## BaZrSeS2 [Pnma]
r²SCAN+rVV10 results
formation energy per atom: -2.08 eV atom⁻¹

## RbNiO2 [I-42d]
r²SCAN+U results
V/N: 16.0 Å^3/atom

## WSi [P4/nmm]
DFT-r2SCAN results
formation energy per atom: -0.23 eV atom⁻¹

## BiZnO2Cl [P4mm]
DFT-HSE06 results
theoretical energy gap: 3.30 eV

## MgBeTe2 [I-42d]
DFT-HSE06 results
theoretical direct gap E_g^dir: 2.86 eV
theoretical band gap in the presence of spin-orbit coupling: 2.58 eV

## CaV3O6 [P42/nmc]
DFT-r2SCAN results
elongation of the crystal's equilibrium form: 1.08
degree of flatness of the equilibrium particle shape: 1
Wulff area fraction of the main facet family: 25 %
mean specific surface energy of the Wulff polyhedron: 1.32 J m-2
5 nm particle formation energy: -2.697 eV atom⁻¹
Wulff shape sphericity Ψ: 0.97

## Zr5CuZn3 [I4mm]
DFT-r2SCAN results
formation energy per atom: -0.24 eV atom⁻¹

## PdSeS [P212121]
r²SCAN+rVV10 results
net magnetic moment μ: 0.00 Bohr magnetons per atom

## Li2Ba2AgAsTe2 [P63mc], neutral missing Te atom (VTe), Te-rich conditions
r²SCAN+rVV10 results
ΔE_f: 4.39 eV

## Zn3In2Ge3Te9 [P3m1]
r²SCAN+rVV10 results
theoretical energy gap: 0.00 eV

## Zr5TaN6 [C2/m]
DFT-r2SCAN results
K_0: 277 GPa

## PbP3 [R-3m]
r²SCAN+rVV10 results
formation energy per atom: 0.00 eV atom⁻¹

## HfTiCu [P63/mmc], (10-10) surface
DFT-r2SCAN results
E_vac − E_F: 3.73 eV

## Ca2NiHfO6 [P21/c]
DFT-HSE06 results
theoretical direct gap E_g^dir: 2.62 eV

## AgBiO3 [Pnn2]
DFT-r2SCAN results
V/N: 15.3 Å^3/atom
experiment: AgBiO3 (R-3): volume = 14.81 Å³/atom (diffraction)

## Gd4V3O4Se5 [R-3m], neutral missing vanadium atom (Va_V), V-rich conditions
DFT-r2SCAN results
ΔE_f: 1.42 eV

## LiAl7O2N6 [Pbam]
DFT-r2SCAN results
V/N: 10.3 Å^3/atom

## Cs4Fe5Ge4Si3O24 [P-1]
r²SCAN+U results
K_0: 35 GPa

## TaMoSe [P4/nmm]
r²SCAN+rVV10 results
formation energy per atom: -0.40 eV atom⁻¹

## Zn2W3O8 [P63mc]
DFT-HSE06 results
theoretical direct gap E_g^dir: 3.07 eV
theoretical band gap in the presence of spin-orbit coupling: 2.93 eV

## MnIn23As7TeSe24 [Cm], (010)-oriented surface
r²SCAN+rVV10 results
surface energy σ: 0.54 J m-2

## KTi18Ga6C9O6 [P-31m]
DFT-r2SCAN results
mean specific surface energy of the Wulff polyhedron: 0.67 J m-2
Wulff area fraction of the main facet family: 69 %
degree of flatness of the equilibrium particle shape: 4.24
elongation of the crystal's equilibrium form: 1
Wulff shape sphericity Ψ: 0.65
5 nm particle formation energy: -1.306 eV atom⁻¹

## LaAcCoAlO6 [R3], (11-20)-oriented surface, ISPIN = 1
DFT-r2SCAN results
surface energy σ: 1.63 J m-2

## CsYMgSe3 [Cmcm], (010)-oriented surface
r²SCAN+rVV10 results
remark: about 0.3 eV less on a face of like energy
VBM depth below vacuum (semi-local functional): 3.66 eV
semilocal electron affinity χ = E_vac − E_C: 0.85 eV

## LiRu16Zn2Al [C2/m], (001)-oriented surface, slab: large
DFT-r2SCAN results
O adsorption energy (r2SCAN): -0.89 eV

## Ga32As8P23N [I222]
r²SCANh results
formation energy per atom: -0.51 eV atom⁻¹

## Y2W5O2 [I4/mmm]
r²SCAN+rVV10 results
volumetric mass density: 13.91 g/cm^3
ΔE vs. competing phases: 212 meV/atom
cohesive energy (E_coh): 7.50 eV atom⁻¹
DOS(E_F): 0.32 per eV per atom

## LuHf2Ta4N8 [P2/m]
DFT-r2SCAN results
modulus of rigidity: 180 GPa
elastic modulus: 441 GPa

## Rb2CuZn2Ga2AlS8 [Cc]
DFT-r2SCAN results
theoretical energy gap: 2.13 eV

## Zr4Mn3Fe3Ni2 [R-3m]
DFT-r2SCAN results
V/N: 15.2 Å^3/atom

## CuInTe2 [I-42d]
DD-RSH-CAM with spin-orbit coupling results
theoretical DD-RSH-CAM direct–fundamental gap difference E_g,dir − E_g: 0.00 eV

## famatinite InGa3As4
DFT-HSE06 results
theoretical direct gap E_g^dir: 1.08 eV
experiment: In0.25Ga0.75As (alloy, F-43m): band gap = 1.18 eV (film, strained on GaAs, optical measurement)